Simulation summary

tetragonal LaTaO$_4$ (lanthanum tantalate) [P$\bar{4}$m2, No. 115] | r2SCAN | computed bandgap 2.44 eV
SnGeSeTe [R3m], +3% biaxial strain in the (0001) plane, other dimensions held | optB86b-vdW | computed bandgap 0.36 eV
tetragonal AsIn$_2$Sb [P$\bar{4}$m2, No. 115], uniaxial [001] strain of -1.5% | PBE | computed bandgap 0.00 eV [experiment: InAs0.50Sb0.50 (alloy, zinc blende, F-43m): band gap 0.11 eV (film, 5 K, magneto-infrared transmission)]
rhombohedral CdPbSSe [R3m, No. 160] | HSE06@PBE | computed bandgap 1.43 eV
trigonal C$_5$Si$_7$ [P3m1, No. 156], at 1.5 GPa | GFN1-xTB (tight binding) | computed bandgap 0.00 eV
hexagonal BN (boron nitride) [P$\bar{6}$m2, No. 187] | GW (G₀W₀@PBEsol) | computed bandgap 5.94 eV [experiment: optical gap 6.04 eV (deep-UV cryogenic micro-photoluminescence of the exciton)]
ReMo3S8, atomically thin sheet | GFN1-xTB (tight binding) | computed bandgap 0.00 eV
monoclinic ScTaO$_4$ (scandium tantalate) [Pc, No. 7], +2% (010) biaxial strain | SCAN | computed bandgap 3.43 eV
Ba2AlTaO6 [Fm-3m] | HSE06@PBE | computed bandgap 5.48 eV
GeSe (germanium selenide), two-dimensional structure, both in-plane lattice constants changed by +6% | HSE06@PBE | computed bandgap 2.01 eV
monoclinic AsGa$_4$PSb$_2$ [Pm, No. 6], uniaxial [100] strain of +1.2% | r2SCAN | computed bandgap 0.46 eV
monoclinic Ag$_{10}$Cu$_2$SbSn$_3$ [Pm, No. 6] | PBEsol | computed bandgap 0.00 eV